cristobalite-type BAsO4 [I-4] by HSE06 hybrid DFT → theoretical min. direct gap 7.26 eV
Ag2ZrS3 [C2/m] by HSEsol → theoretical min. direct gap 1.59 eV, mass density 5.75 g/cm3, formation energy ΔEcp relative to the most competing phases 64 meV per atom
karrooite (MgTi2O5) [Cmcm] by r2SCANh → theoretical min. direct gap 4.24 eV, mass density 3.69 g/cm3, formation energy ΔEcp relative to the most competing phases -2 meV per atom [observed: band gap 3.6 eV (298 K), density 3.58 g/cm³]
MgAlCrO4 [P-4m2] by r2SCAN+U → theoretical min. direct gap 3.91 eV
Li2CuTaSe4 [P-42m] by HSE06 hybrid DFT → theoretical min. direct gap 3.18 eV
Cu2SiSe2S [Cc] by HSE06 hybrid DFT → theoretical min. direct gap 1.84 eV, mass density 4.77 g/cm3, formation energy ΔEcp relative to the most competing phases -3 meV per atom
Sr2InTaO6 [I4/m] by HSE06 hybrid DFT → theoretical min. direct gap 5.92 eV [observed: Sr2InTaO6 (P21/c): band gap 3.84 eV (powder, diffuse reflectance)]
SrCuScSe3 [Cmcm] by HSE06 hybrid DFT → theoretical min. direct gap 1.84 eV
LiMn2FeO4 [I-4] by r2SCAN+U → theoretical min. direct gap 1.78 eV
monoclinic GeAs [C2/m] by HSE06 hybrid DFT → theoretical min. direct gap 0.74 eV [observed: band gap 0.8 eV (monoclinic layered, single crystal, 77 K, scanning tunnelling spectroscopy)]
HgTaNbO6 [Pc] by HSE06 hybrid DFT → theoretical min. direct gap 4.56 eV, mass density 8.14 g/cm3, formation energy ΔEcp relative to the most competing phases 41 meV per atom
BaZrN2 [P4/nmm] by HSE06 hybrid DFT → theoretical min. direct gap 2.04 eV [observed: smallest direct gap 1.99 eV (298 K, diffuse reflectance)]
matlockite (PbClF) [P4/nmm] by HSE06 hybrid DFT → theoretical min. direct gap 4.59 eV [observed: band gap 5.2 eV (single crystal, reflection spectroscopy)]
P3O2I7 [Pm] by HSE06 hybrid DFT → theoretical min. direct gap 2.13 eV
BaBe2Si2O7 [Fmm2] by HSE06 hybrid DFT → theoretical min. direct gap 7.76 eV
Ag3F2 [I4/mmm] by HSE06 hybrid DFT → theoretical min. direct gap 3.12 eV, mass density 6.70 g/cm3
NaSnN [P6_3mc] by r2SCANh → theoretical min. direct gap 2.33 eV, mass density 4.98 g/cm3
rhombohedral AgBiSe2 by HSE06 hybrid DFT → theoretical min. direct gap 1.38 eV
NaBH4S4 [Pc] by HSE06 hybrid DFT → theoretical min. direct gap 5.09 eV
Bi2O2S [Amm2] by HSE06 hybrid DFT → theoretical min. direct gap 2.59 eV
NaHf2VF11 [C2/m] by r2SCAN+U → theoretical min. direct gap 2.95 eV
PbGa2Te4 [I422] by HSE06 hybrid DFT → theoretical min. direct gap 1.58 eV
LuYNCl3 [P2_1/m] by HSE06 hybrid DFT → theoretical min. direct gap 4.13 eV, mass density 4.80 g/cm3
Be7C2N2 [Fd-3m] by r2SCAN meta-GGA → theoretical min. direct gap 1.86 eV
dolomite-type TmCr(BO3)2 by r2SCAN+U (remark: 4f levels left out) → theoretical min. direct gap 3.54 eV
Ba2LuNbO6 [I4/m] by HSE06 hybrid DFT → theoretical min. direct gap 4.64 eV, mass density 7.22 g/cm3, formation energy ΔEcp relative to the most competing phases -73 meV per atom
RaAl2O4 [I-4] by HSE06 hybrid DFT → theoretical min. direct gap 5.37 eV, mass density 4.91 g/cm3
Rb2MgCl4 [I4/mmm] by HSE06 hybrid DFT → theoretical min. direct gap 6.59 eV
MnVCl6 [C2] by r2SCAN+U → theoretical min. direct gap 0.41 eV
Zn2P2Se6 [P-31m] by HSE06 hybrid DFT → theoretical min. direct gap 2.36 eV
Ra2PbO4 [C2/m] by r2SCAN meta-GGA → theoretical min. direct gap 1.88 eV
CoPdCl4 [P2/m] by r2SCAN+rVV10 → theoretical min. direct gap 0.46 eV